Calculated properties

| crystal | space group | system | observed | functional | total magnetic moment per atom [Bohr magnetons per atom] |
|---|---|---|---|---|---|
| YCr₂Si₂ | I4/mmm | (001) plane strained biaxially by -2% | - | PBEsol | 0.00 |
| UAg₂ | Cmcm | - | - | r2SCAN | 1.15 |
| NiPt₅Zn₄ | P4/mmm | - | - | HSE06 | 0.17 |
| MnCo2Ge | Fm-3m | -2% biaxial strain in the (111) plane | unstrained MnCo2Ge (Fm-3m): saturation moment per atom 1.278 μB (saturation magnetisation) | r2SCAN | 1.25 |
| Fe₄Co₂PdNi | P4mm | at p = 6 GPa | - | r2SCAN | 2.05 |
| CoBiO | R-3m | - | - | r2SCAN | 0.91 |
| MnI₃ | P6₃/mcm | up-up-down-down antiferromagnetic order | - | r2SCAN+rVV10 | 0.00 |
| Ti2FeAuCo2Al2 | P-4m2 | +1.5% biaxial strain in the (001) plane, other dimensions held | - | PBEsol | 0.00 |